formula, space group, system, theory, volume [Å³/atom], measured
CaZn3O4, Amm2, +1% biaxial strain in the (010) plane, r²SCAN, 14, -
MgH2, Fm-3m, -, vdW-DF, 9, MgH2 (P42/mnm): volume = 10.27 Å³/atom (diffraction)
InGaPAs, "I2₁2₁2₁, #24", uniaxial strain ε = -1% along [010], PBE, 25, -
antifluorite Mg₂Pb, -, uniaxial strain ε = -1.5% along [001], EAM (force field), 31, "unstrained Mg2Pb (Fm-3m): volume = 26.38 Å³/atom (293 K, diffraction)"
2H-PbI₂, -, -1.5% biaxial strain parallel to (0001), LDA, 39, unstrained PbI2 (P-3m1): volume = 41.79 Å³/atom (diffraction)
ordered ZnSe₀.₅Te₀.₅, "Pm, #6", -0.75% biaxial strain parallel to (001), Stillinger-Weber (force field), 25, -
BiSbS3, Immm, -, r²SCAN, 25, -
InGa₂AlSe₆, "R3, #146", uniaxial strain ε = -3% along [0001], optB88-vdW, 23, -
MgGePb2N4, Fmm2, -, PET-OMat-S (machine-learned potential), 16, -
BaSrNiAsO₆, "P4/nmm, #129", -, PBEsol, 12, -
PbGe₁₅, "P3m1, #156", -, GFN1-xTB (tight binding), 25, -
Zr3WMo2N6, P3m1, at 10 GPa, r²SCAN, 11, -
TaSiC₂, "P6₃mc, #186", +0.75% biaxial strain parallel to (0001), PET-MAD-S 1.6 (machine-learned potential), 12, -
YScAl₂N₄, "Pmm2, #25", uniaxial strain ε = -1.5% along [100], LDA, 10, -
SrNi₂Ge₂, "I4/mmm, #139", uniaxial strain ε = +3% along [001], PET-OMat-S (machine-learned potential), 18, -
P3-NaVS₂, -, -, MACE-MPA-0 (machine-learned potential), 18, volume = 16.98 Å³/atom (diffraction)